DFT results

According to r2SCAN+rVV10, LiMoO3(OH)·H2O (P21, no. 4) has a volume of 9 Å3/atom. According to r²SCAN, InTe (Fm-3m, no. 225) has a volume of 30 Å3/atom. In experiments on InTe (Fm-3m), the volume is 29.22 Å³/atom (diffraction). At the r²SCAN level, LuLa3 (I4/mmm, no. 139) shows a volume of 35 Å3/atom. At the r²SCAN level, In2LaBa (Pmma, no. 51) shows a volume of 34 Å3/atom. According to GGA-PBEsol, Pr2MgAu4Hg2 (R-3m) has a volume of 22 Å3/atom. According to HSE06+D3, CdS (P3m1, no. 156) has a volume of 24 Å3/atom. When CdS (F-43m) is measured, the volume is 24.81 Å³/atom (diffraction). According to r²SCAN, BaB2C6 (Cccm, no. 66) has a volume of 13 Å3/atom. At the r²SCAN level, LaCuGa (P-6m2) shows a volume of 22 Å3/atom. At the r²SCAN level, β-ZnNi (Pm-3m, no. 221) shows a volume of 12 Å3/atom. Experiment gives ZnNi (Pm-3m) a volume of 12.30 Å³/atom (diffraction). According to r²SCAN, TiAg2BaS4 (I-42m, no. 121) has a volume of 24 Å3/atom. According to r²SCAN, CsC2O2 (C2/m, no. 12) has a volume of 19 Å3/atom. According to r²SCAN, GeF3 (P21/c, no. 14) has a volume of 15 Å3/atom.